Simulation summary

tetragonal zircon BiVO4, +3% uniaxial strain along [001] | r²SCAN50 | calculated band gap: 6.6 eV
SrCaMn4P4 (space group Cmmm) | MACE-MPA-0 (machine-learned potential) (remark: doubtful: it relaxed to a cell whose proportions differ from the given one's by over 8%) | volume: 17 Å³/atom
CaRh4P3 (space group P4/mmm) | DFT (PBEsol) | formation energy: -1.0 eV/atom
VS2 (space group R-3m), on the lattice of TaS2 | r²SCAN+rVV10 | density of states within about 0.2 eV of the Fermi level: 0.341 states/eV per atom | mean Fermi velocity: 1.214 10⁵ m/s | spin polarisation near the Fermi level: 96.52 % | largest spin moment on one atom: 1.180 μB
YRhC2 (space group C2) | DFT (PBEsol) (remark: doubtful: it relaxed to a cell whose proportions differ from the given one's by over 8%) | calculated band gap: 0.0 eV
CuAu (space group P-3m1) | r2SCAN meta-GGA | resistivity at 300 K: 5 μΩ cm [experiment: CuAu (Fm-3m): resistivity 14 μΩ cm (atomically disordered)]
ordered Mg0.25Hg0.25Zn0.5Te (space group I-42m) | HSE06 hybrid DFT | formation energy: -0.6 eV/atom
ordered Si0.5Ge0.5 (space group P-6m2) | RPA@r²SCAN | formation energy: 0.0 eV/atom
ordered Si0.125Ge0.875 (space group P-4m2) | GFN1-xTB (tight binding) | lowest optical phonon at the zone centre (negative if imaginary): 54.21 cm⁻¹
Ba3Lu2O7 (space group I4/mmm), +2% biaxial strain in the (110) plane, other dimensions held | MACE-MPA-0 (machine-learned potential) (remark: without LO-TO splitting) | highest zone-center phonon: 496 cm-1
ZrVI6 (space group P-31m), at 8 GPa | mBJ (remark: not the ground state) | magnetic moment: 0.3 μB/atom
SrPdP (space group I41md), -0.5% uniaxial strain along [100] | DFT (PBEsol) | volume: 21 Å³/atom
V7Ge (space group Pm-3) | rVV10 | volume: 14 Å³/atom
Cr3Si (space group Pm-3n), -3% biaxial strain in the (111) plane | r2SCAN meta-GGA | lattice constant a: 4.424 Å | density: 7.073 g/cm³ | mean distance to the nearest neighbour: 2.269 Å | shortest distance from Si to its first shell of neighbours: 2.441 Å | longest distance from Si to its first shell of neighbours: 2.505 Å | strain normal to the (111) plane: 2.176 % [experiment: unstrained Cr3Si (A15, Pm-3n): density 6.52 g/cm³ (pycnometric); unstrained Cr3Si (cubic, Pm-3n): a = 4.56 Å]
Be3ZnSeTe3 (space group Pm) | MACE-MPA-0 (machine-learned potential) | shear modulus (Hill average): 33.44 GPa | Young's modulus (Hill average): 85.19 GPa | Poisson's ratio (Hill average): 0.274 | longitudinal speed of sound in a polycrystal: 4.647 km/s | transverse speed of sound in a polycrystal: 2.594 km/s | elastic Debye temperature: 301.7 K
CdI2-type SiS2 | HSE06+D3(BJ) | calculated band gap: 2.2 eV
ordered ZnGe0.5Si0.5Sb2 (space group I-42m) | r2SCAN meta-GGA (remark: without LO-TO splitting) | highest zone-center phonon: 341 cm-1
YNbO4 (space group I41/amd) | r²SCAN+D3(BJ)-ATM | lowest optical phonon at the zone centre (negative if imaginary): 81.66 cm⁻¹ | mean electronic relative permittivity: 3.778 | long-wavelength refractive index (mean over directions): 1.944 | birefringence (extraordinary less ordinary index): 0.146
TiWRhAl3 (space group Amm2) | DFT (PBEsol) (remark: without LO-TO splitting) | highest zone-center phonon: 379 cm-1
PbCdSn2Se4 (space group P2/m) | DFT-LDA | lowest optical phonon at the zone centre (negative if imaginary): 38.64 cm⁻¹
Sc3As2S (space group Immm) | r2SCAN meta-GGA | lattice constant a: 3.811 Å | lattice constant b: 5.394 Å | lattice constant c: 11.44 Å | density: 4.475 g/cm³ | mean distance to the nearest neighbour: 2.694 Å
PdAg (space group Pm-3m) | rSCAN | mean Fermi velocity: 5.576 10⁵ m/s
ordered BaZn0.25Cd0.75Sn (space group Imm2) | r2SCAN meta-GGA | density: 5.836 g/cm³ | mean distance to the nearest neighbour: 3.095 Å | lattice constant a: 4.888 Å | lattice constant b: 19.62 Å | lattice constant c: 8.466 Å | mean distance from Zn to its 3 nearest neighbours: 2.765 Å
Ga3NPSb (space group P3m1), at 8 GPa | DFT (PBEsol) | lowest optical phonon at the zone centre (negative if imaginary): 28.80 cm⁻¹
Tl3TaS4 (space group I-43m) | HSE06 hybrid DFT | calculated smallest direct gap: 3.441 eV [experiment: band gap 2.7 eV (optical absorption edge)]
RuAuZnSn (space group F-43m) | HSE06 hybrid DFT | volume: 16 Å³/atom
NiAu2Sn2 (space group P-6m2) | r2SCAN meta-GGA | formation energy: -0.1 eV/atom
ScZrRh2 (space group P4/mmm) | HSE06 hybrid DFT | density of states within about 0.2 eV of the Fermi level: 0.580 states/eV per atom
AgAuN4Te2 (space group P-1) | rVV10 | shear modulus (Hill average): 3.56 GPa | Young's modulus (Hill average): 9.53 GPa | highest zone-centre vibration of the computed cell: 2291 cm⁻¹ | Poisson's ratio (Hill average): 0.337
CaLu3 (space group P-6m2) | DFT (PBEsol) (remark: doubtful) | resistivity at 300 K: 155 μΩ cm
SiSSe (space group Ima2), +1% biaxial strain in the (010) plane | rVV10 (remark: doubtful: it relaxed to a cell whose proportions differ from the given one's by over 8%) | energy relative to the unstrained cell: 0.825 meV/atom | mean in-plane stress, positive in tension: 0.500 GPa
ZnAsS (space group Pmn21) | DFT-LDA | density of states within about 0.2 eV of the Fermi level: 0.296 states/eV per atom